DFT results

crystal  space group  measured  method  remark  volume [Å3/atom]
Ta₃Te₅Se  Cm, monoclinic  -  rVV10  -  26.9
TaPt2  Immm  TaPt2 (Cmcm): volume = 15.90 Å³/atom (diffraction)  DFT-PBEsol  -  15.6
Sn₇GeSi₆C₂  Pm, monoclinic  -  DFT-r2SCAN  -  23.6
CuHfNS  R-3m  -  DFT-PBEsol  -  13.7
AgAl3  Pmmn  -  DFT-r2SCAN  -  16.1
Rb₂AsOF₅  I4mm, tetragonal  -  DFT-HSE06  -  18.3
Co₂Ni₅Ir  I4/mmm, tetragonal  -  DFT-PBEsol  -  11.0
NiBi2  Pa-3  -  DFT-r2SCAN  -  23.3
Sc₂S₂Te  Immm, orthorhombic  -  DFT-HSE06  -  25.1
LaCo₂Pt₃  Cmmm, orthorhombic  -  SevenNet-0 (machine-learned potential)  -  17.5
V₇Co  I4/mmm, tetragonal  -  DFT-PBEsol  -  12.4
Ba₂Mn₂Rh₂As₃P  C2, monoclinic  -  PET-OMat-S (machine-learned potential)  -  21.1
Na₅InS₄  P2₁/m, monoclinic  -  r²SCAN+D3(BJ)  -  22.4
Au₁₃Cu₂  P1̄, triclinic  -  DFT-r2SCAN  -  16.8
YScAl2  P4/mmm  -  DFT-r2SCAN  -  21.3
NaAgN₂O₄  Fdd2, orthorhombic  volume = 14.39 Å³/atom (diffraction)  CHGNet 0.3.0 (machine-learned potential)  doubtful: it relaxed to a cell whose proportions differ from the given one's by over 8%  15.1
In₅SbP₂S₃  Pmm2, orthorhombic  -  DFT-r2SCAN  -  28.4
Be2SnPbPAs3  P1  -  DFT-HSE06  -  21.9
Sc₄BiSe₃  I4/mmm, tetragonal  -  PET-OMat-S (machine-learned potential)  -  22.4
Sr₁₂SiGe₃O₄  Pm, monoclinic  -  MACE-MPA-0 (machine-learned potential)  -  25.8
Pd₄Ge  Cmmm, orthorhombic  -  DFT-PBEsol  -  15.5
SnSe  P2₁/m, monoclinic  SnSe (Fm-3m): volume = 27.27 Å³/atom (diffraction)  DFT (LDA)  -  25.4
CoCr₂Te₄  C2/m, monoclinic  -  DFT-r2SCAN  -  23.2
Ti₄AuAsN₂  P6̄m2, hexagonal  -  r²SCAN+D3(BJ)-ATM  -  13.0
V₃Mo₂  R3̄m, rhombohedral  -  r²SCAN+SOC  -  14.1
Ca₂Pb₄Se₃S₃  Pmmm, orthorhombic  -  DFT-HSE06  -  27.1
ScTiGe4  Amm2  -  DFT-r2SCAN  -  17.2
Ba₂MgAgAl₄  C2/m, monoclinic  -  BEEF-vdW  -  28.6
CaPb2O2Cl2  C2/m  -  r²SCAN+rVV10  -  22.2
BaMnRuP2  I-4m2  -  DFT-PBEsol  -  18.7
TiN  P6̄2m, hexagonal  TiN (Fm-3m): volume = 9.49 Å³/atom (diffraction)  DFT-PBEsol  -  10.3
Pb₃SnS₄  P2₁/m, monoclinic  -  PET-MAD-S 1.6 (machine-learned potential)  -  26.8